Computed values

O4 W1 Zn1 (I4₁/a, tetragonal) | DFT-PBEsol | volume per atom: 10.9 Å³/atom; vs experiment: O4 W1 Zn1 (P2/c): volume = 11.07 Å³/atom (293 K, diffraction)
triclinic CuWO₄, uniaxial strain ε = +2% along [001] | SOGGA | volume per atom: 11.1 Å³/atom; vs experiment: unstrained CuWO4 (P-1): volume = 11.02 Å³/atom (diffraction)
Ag1 Cu4 Pt3 (Pmm2, orthorhombic) | SG4 | volume per atom: 13.5 Å³/atom
Al4 As3 Ga1 N2 (I4̄m2, tetragonal) | hybrid DFT (HSE06) | volume per atom: 16.8 Å³/atom
Al1 Cd1 Cu4 (C2/m, monoclinic) | DFT (r2SCAN) | volume per atom: 13.3 Å³/atom
Ni3Se4 (Fd-3m), +1.5% biaxial strain in the (001) plane | PET-OMat-S (machine-learned potential) | volume per atom: 18.0 Å³/atom; vs experiment: unstrained Ni3Se4 (C2/m): volume = 16.79 Å³/atom (diffraction)
Hg1 Mg1 Se2 (Cc, monoclinic) | DFT-PBEsol | volume per atom: 27.5 Å³/atom
Hf2 O8 Pb2 Zr1 (C2/m, monoclinic), at 15 GPa | DFT-PBEsol | volume per atom: 13.7 Å³/atom
C₁₂H₄I₄O₂S₄ (P1̄, triclinic), at 1.5 GPa | HSE06+D3(BJ) | volume per atom: 15.2 Å³/atom; vs experiment: C12H4I4O2S4 (P-1) at ambient pressure: volume = 17.76 Å³/atom (300 K, diffraction)
Al1 La1 Pd1 (P6̄m2, hexagonal) | optB88-vdW | volume per atom: 23.8 Å³/atom
Cd1 Hg3 Te7 Zn3 (R3m, rhombohedral) | SevenNet-l3i5 (machine-learned potential) | volume per atom: 33.6 Å³/atom
Mg3 N4 W1 (C2/m, monoclinic) | DFT (r2SCAN) | volume per atom: 12.1 Å³/atom
Be3 Hg1 Te4 (P4̄3m, cubic) | SCAN | volume per atom: 25.1 Å³/atom
C3 Si2 (Imm2, orthorhombic) | r2SCAN+rVV10 | volume per atom: 10.4 Å³/atom
Br6 Rb3 Sb1 (Fm3̄m, cubic) | DFT-PBEsol | volume per atom: 41.8 Å³/atom
Al4 Cu1 Rh1 (C2/m, monoclinic) | DFT (LDA) | volume per atom: 13.7 Å³/atom
Fe1 O6 Pb2 Zn1 (R3, rhombohedral) | DFT (r2SCAN) | volume per atom: 12.5 Å³/atom
ZrFePd2 (I4/mmm) | r2SCAN-L | volume per atom: 15.9 Å³/atom
YAu4Ag2 (I4/mmm), +2% biaxial strain in the (001) plane | PET-MAD-S 1.6 (machine-learned potential) | volume per atom: 20.0 Å³/atom
Ga2 Lu1 (P6/mmm, hexagonal) | PET-MAD-S 1.6 (machine-learned potential) (remark: doubtful: it relaxed to a cell whose proportions differ from the given one's by over 8%) | volume per atom: 19.1 Å³/atom
Ge3 Se4 Sn1 (I4/mmm, tetragonal) | DFT (r2SCAN) | volume per atom: 23.5 Å³/atom
Ir4 Pd1 Sc5 (P4/mmm, tetragonal) | MACE-MPA-0 (machine-learned potential) | volume per atom: 17.0 Å³/atom
Ca1 Se2 Te1 (P4mm, tetragonal) | BEEF-vdW | volume per atom: 28.7 Å³/atom
Cl2 F1 La1 (R3m, rhombohedral) | vdW-DF2 | volume per atom: 25.3 Å³/atom
Co1 Ge1 La2 Si1 (Cm, monoclinic), uniaxial strain ε = -0.8% along [100] | PET-OMat-S (machine-learned potential) | volume per atom: 22.7 Å³/atom
Fe9Co2Pt (P4/mmm) | SevenNet-0 (machine-learned potential) (remark: doubtful: it relaxed to a cell whose proportions differ from the given one's by over 8%) | volume per atom: 12.1 Å³/atom
ScBiFe2O6 (R3), no spin | DFT (r2SCAN) | volume per atom: 10.5 Å³/atom
C₁₄H₁₆Cl₂N₂O₆ (P1̄, triclinic), at 1.5 GPa | HSE06+D3 | volume per atom: 8.9 Å³/atom; vs experiment: C14H16Cl2N2O6 (P-1) at ambient pressure: volume = 9.91 Å³/atom (180 K, diffraction)
O2 Sr1 (I4/mmm, tetragonal), uniaxial strain ε = -2% along [100] | DFT (r2SCAN) | volume per atom: 13.8 Å³/atom; vs experiment: unstrained O2 Sr1 (I4/mmm): volume = 13.76 Å³/atom (diffraction)
α-CF₄, under biaxial strain of +1.5% in the (001) plane | r2SCAN+rVV10 | volume per atom: 12.2 Å³/atom; vs experiment: unstrained CF4 (C2/c): volume = 13.28 Å³/atom (diffraction)
In5AlP5Sb (P3m1) | PET-OMat-S (machine-learned potential) | volume per atom: 26.9 Å³/atom
Zr8Ru3Zn (P4/mmm) | DFT-PBEsol | volume per atom: 18.8 Å³/atom